FeCo<sub>4</sub> in I4/m by r2SCAN meta-GGA → B<sub>0</sub> 204 GPa
TiReB in Cmcm by r2SCAN meta-GGA → mean atomic volume 11.7 Å³ per atom
YIn<sub>15</sub>Te<sub>8</sub>Se<sub>16</sub> in Cm by HSEsol → net magnetic moment μ 0.00 μB/atom
SrZnNi(PO<sub>4</sub>)<sub>2</sub> in P-1 by r²SCAN+U → largest site-resolved magnetic moment 1.71 μ_B, magnetization 0.00 T, lowest energy among non-FM spin configurations, referenced to FM -1 meV per magnetic atom
Ga<sub>2</sub>Te<sub>5</sub> in I4/m by r2SCAN meta-GGA → formation energy from the elements -0.30 eV/atom
BaPd<sub>3</sub>In<sub>2</sub> in P6/mmm, (10-10) facet by r2SCAN meta-GGA → surface energy σ 0.92 J m-2
SmBiTe<sub>3</sub> in R3m by r²SCAN+rVV10 → B<sub>0</sub> 29 GPa
Mg36Ir17Au in P4/mmm by r2SCAN meta-GGA → ρ 8.01 g/cm^3, energy above the convex hull of competing phases 22 meV per atom, cohesive energy (E<sub>coh</sub>) 3.80 eV/atom, D(E<sub>F</sub>) 0.27 per eV per atom
AgS<sub>2</sub>O<sub>6</sub>F<sub>2</sub> in P2<sub>1</sub>/c by r²SCAN+rVV10 (remark: the magnetic order is undecided) → net magnetic moment μ 0.09 μB/atom
Sc<sub>2</sub>BC<sub>2</sub> in I4/mmm by optB86b-vdW → ρ 3.54 g/cm^3, energy above the convex hull of competing phases -13 meV per atom, D(E<sub>F</sub>) 0.37 per eV per atom
Ag3ZnF6 in P21/c by r²SCAN+rVV10 → shear modulus 14 GPa, E-modulus 40 GPa
ScGa<sub>2</sub> in Imma by r2SCAN meta-GGA → B<sub>0</sub> 90 GPa
SbSiTe3 in R-3 by G0W0 with spin-orbit coupling → calculated VBM–CBM gap 0.61 eV [experiment: band gap 0.6 eV (powder, optical absorption edge)]
Cu<sub>3</sub>Sn<sub>4</sub> in C2/m, (100) facet by r2SCAN meta-GGA → work function 4.40 eV
Sr<sub>2</sub>BiFeS<sub>5</sub> in Pnma by r²SCAN+rVV10 → ρ 4.59 g/cm^3, energy above the convex hull of competing phases 18 meV per atom, cohesive energy (E<sub>coh</sub>) 4.35 eV/atom
KCuO in I4/mmm by an optimally tuned hybrid (PBE-based) → tuned percentage of short-range HF exchange 25.4 %, position variance ⟨r²⟩ − ⟨r⟩² of the tuning Wannier function 1.87 Å²
InNb<sub>6</sub>Te<sub>8</sub> in P-6 by r2SCAN meta-GGA → ρ 7.57 g/cm^3, energy above the convex hull of competing phases 22 meV per atom, cohesive energy (E<sub>coh</sub>) 4.44 eV/atom, D(E<sub>F</sub>) 0.34 per eV per atom
NaV<sub>8</sub>O<sub>14</sub> in Pmc2<sub>1</sub> by r2SCAN meta-GGA (remark: the magnetic order is undecided) → largest site-resolved magnetic moment 1.02 μ_B, magnetization 0.25 T, magnitude of the spin polarisation P at the Fermi energy 93 %, lowest energy among non-FM spin configurations, referenced to FM -36 meV per magnetic atom
Ag<sub>2</sub>PbTeS<sub>2</sub> in Imm2 by r²SCAN+rVV10 → ρ 6.17 g/cm^3, energy above the convex hull of competing phases 175 meV per atom, cohesive energy (E<sub>coh</sub>) 3.12 eV/atom
monazite-type NdAsO<sub>4</sub> by r2SCAN meta-GGA → indirect exciton binding energy including ionic screening 0.1478 eV, E<sub>B</sub> of the lowest-lying exciton with ionic screening included 0.1478 eV, ground-state exciton radius with lattice screening 5.5 Å, relative decrease in exciton binding energy from phonon screening (lowest exciton, direct or indirect) 66 %, upper phonon energy cutoff capturing nine-tenths of the lattice contribution to screening 111 meV
SnNb<sub>2</sub>O<sub>6</sub> in C2/c, (100) facet, atoms: as cut, against: water by r²SCAN+rVV10 → semilocal ionization energy 3.05 eV, electron affinity (semilocal DFT) 1.17 eV
SrY2Si3O10 in P-1, (100) surface, atoms: as cut by band alignment in G0W0 (on r²SCAN's bands) → G0W0 ionization potential 10.97 eV, G0W0 electron affinity 2.92 eV
columbite-type MgV<sub>2</sub>O<sub>6</sub>, (010) facet by r2SCAN meta-GGA → surface energy σ 0.65 J m-2
AgSbTe in C2/m by rev-vdW-DF2 → surface energy γ of the lowest-energy face in its most stable termination 0.18 J m-2, electron work function for the energetically most favorable surface orientation and termination 4.61 eV
Li<sub>2</sub>W<sub>2</sub>O<sub>7</sub> in P-1 by r2SCAN meta-GGA → mean atomic volume 12.4 Å³ per atom [experiment: volume 12.26 Å³/atom (diffraction)]
CdGa4Bi4S in R3m by r2SCAN meta-GGA → B<sub>0</sub> 45 GPa
Nd<sub>3</sub>GeTe<sub>2</sub> in Fddd, (010) facet by r2SCAN meta-GGA → molecular H<sub>2</sub> adsorption energy (DFT, r2SCAN) -0.18 eV
ScSbS<sub>3</sub> in R-3m by r²SCAN+rVV10 → mean atomic volume 23.0 Å³ per atom
KGaGeS<sub>4</sub> in P2<sub>1</sub>, (011) facet by r²SCAN+rVV10 → surface energy σ 0.36 J m-2
ScCdSn in Cmmm by r²SCAN+rVV10 → B<sub>0</sub> 74 GPa
Ba<sub>4</sub>NiRe<sub>2</sub>O<sub>12</sub> in R3m by r2SCAN meta-GGA → ρ 7.23 g/cm^3, energy above the convex hull of competing phases 14 meV per atom, cohesive energy (E<sub>coh</sub>) 5.71 eV/atom
ScHf3N2 in P63/mmc by r2SCAN meta-GGA → ρ 10.84 g/cm^3, energy above the convex hull of competing phases 159 meV per atom, cohesive energy (E<sub>coh</sub>) 6.73 eV/atom, D(E<sub>F</sub>) 0.41 per eV per atom